Crystal	Space group	System	Functional	Remark	top zone-centre optical mode [cm-1]	lab value
ordered In$_{0.5}$Al$_{0.5}$N	R$\bar{3}$m	-	PET-MAD-S 1.6 (machine-learned potential)	without LO-TO splitting	695	-
rutile magnesium fluoride	P4$_{2}$/mnm	-2.4% biaxial strain in the (001) plane	PBEsol	without LO-TO splitting	532	unstrained MgF2 (rutile, P42/mnm): highest zone-centre phonon = 511.2 cm⁻¹ (single crystal, 300 K, Raman spectroscopy)
Ga3 N4 Y1	Cmmm	on the lattice of YSc3N4	PBE	without LO-TO splitting	552	-
ordered Sn$_{0.25}$Si$_{0.75}$	P3m1	-	LDA	without LO-TO splitting	461	-
ordered GaTe$_{0.5}$S$_{0.5}$	P$\bar{6}$m2	-	MACE-MPA-0+D3(BJ) (machine-learned potential)	without LO-TO splitting	292	-
Ba3TiO5	I4/mcm	-	rigid-ion Morse (force field)	without LO-TO splitting	817	-
4H-SiC	P63mc	+1.2% shear strain between [11-20] and [1-100]	PBEsol	without LO-TO splitting	906	unstrained SiC (3-layer polytype, F-43m): highest zone-centre phonon = 795 cm⁻¹ (Raman)
In1 Lu1 O3	R32	-	MACE-MPA-0+D3(BJ) (machine-learned potential)	without LO-TO splitting	592	-
O8 Rh1 Sr4 Ta1	C2/m	-	PBEsol	without LO-TO splitting	851	-
Ga2 S1 Te2	-	sheet	PBE	without LO-TO splitting	276	-
Ca1 O4 Zn3	P3m1	-	rigid-ion Morse (force field)	without LO-TO splitting	699	-
ordered Sn$_{0.125}$Si$_{0.875}$	P$\bar{4}$3m	-0.5% biaxial strain in the (001) plane	GFN1-xTB (tight binding)	without LO-TO splitting	448	-
Co2 Cu3 Ni1	P4/mmm	-	EAM (force field)	without LO-TO splitting	302	-
α-quartz GeO2	P3221	-1.5% uniaxial strain along [1-100]	PBEsol	without LO-TO splitting	902	unstrained GeO2 (P3121): highest zone-centre phonon = 960 cm⁻¹ (Raman)
HfSnO4	Cmmm	+3% uniaxial strain along [100]	PBE	without LO-TO splitting	717	-
Hf1 Nb1 O8 Ti2	Pm	-	MACE-MPA-0 (machine-learned potential)	without LO-TO splitting	691	-
MnTe	Fm-3m	-	r²SCAN	not the ground state; without LO-TO splitting	109	MnTe (F-43m): highest zone-centre phonon = 190 cm⁻¹ (film, 17 K, Raman scattering)
MoSe$_{2}$ (molybdenum diselenide)	-	sheet	MS2	without LO-TO splitting	361	-
ordered AlAs$_{0.5}$Sb$_{0.5}$	P$\bar{4}$m2	+2% biaxial strain in the (001) plane	MACE-MPA-0 (machine-learned potential)	without LO-TO splitting	301	-
wurtzite gallium nitride	-	+2% uniaxial strain along [1-100]	LDA	without LO-TO splitting	714	unstrained GaN (P63mc): highest zone-centre phonon = 692 cm⁻¹ (300 K, inelastic x-ray scattering)
rutile nickel fluoride	P4$_{2}$/mnm	-	PBEsol	without LO-TO splitting	494	-
Ag1 Cs2 F6 Sc1	Fm$\bar{3}$m	on the lattice of Cs2AgGaF6	PBEsol	without LO-TO splitting	533	-
Bi1 O6 Sr2 Ta1	P4/mmm	-	SevenNet-0 (machine-learned potential)	without LO-TO splitting	730	-
As2 Ca1 Mg2	P$\bar{3}$m1	-0.8% biaxial strain in the (0001) plane	PBEsol	without LO-TO splitting	285	-
Nb1 O5 W1	Amm2	-	SevenNet-l3i5 (machine-learned potential)	without LO-TO splitting	817	-
Ti2N2ClBr	Pmm2	-	LDA	without LO-TO splitting	677	-
Co1 Mo1 Ru2	P$\bar{6}$m2	-	MACE-MPA-0 (machine-learned potential)	without LO-TO splitting	200	-
Li2 Nb1 O6 Ta1	Pmm2	-	PBE	without LO-TO splitting	848	-
Ge1 Si5	P31m	on the lattice of SnSi5	PET-OMat-S (machine-learned potential)	without LO-TO splitting	455	-
In1 N4 Sc1 Y2	Cm	-2% biaxial strain in the (001) plane	r²SCAN	without LO-TO splitting	616	-
lithium niobite (LiNbO$_{2}$)	-	-0.5% biaxial strain in the (11-20) plane	PBEsol	without LO-TO splitting	709	-
Ni1 O6 Ti1 Y2	P4/mmm	-	MACE-MPA-0 (machine-learned potential)	not the ground state; without LO-TO splitting	738	-